Calculated properties

When Cs2LiCrBr6 [No. 164] (FM configuration) is calculated with DFT-PBEsol, the volume is 30.4 Å3/atom.
We ran DFT-r2SCAN on NbRh2Al [Fm-3m] and found that its volume is 14.9 Å3/atom.
When Al5InP2As4 [No. 156] is calculated with SCAN, the volume is 22.8 Å3/atom.
When Ca3PdGa3Sn2 [P-62m] is calculated with PET-MAD-S 1.6 (machine-learned potential), the volume is 22.8 Å3/atom.
When Ga4SbAs3 [P63mc] is calculated with DFT-r2SCAN, the volume is 24.2 Å3/atom.
When NaLa2Se3 [No. 164] is calculated with SevenNet-0 (machine-learned potential), the volume is 28.6 Å3/atom.
When SnGeBi4Se8 [No. 160] is calculated with DFT-r2SCAN, the volume is 32.0 Å3/atom.
When RbLiGeF6 [No. 149] is calculated with DFT-PBEsol, the volume is 15.5 Å3/atom.
We ran SCAN+rVV10 on Na2AgTl3S6 [No. 12] ((001) biaxial strain, ε = +0.75%) and found that its volume is 21.4 Å3/atom.
We ran DFT-HSE06 on CaTiF6 [Fm-3m] and found that its volume is 17.6 Å3/atom. Experiment gives CaTiF6 (R-3m) a volume of 16.99 Å³/atom (diffraction).
We ran DFT-PBEsol on Ga3PAs2 [No. 164] and found that its volume is 17.9 Å3/atom.
When BaSrAl4Se4Te4 [C222] is calculated with PET-MAD-S 1.6 (machine-learned potential), the volume is 31.8 Å3/atom.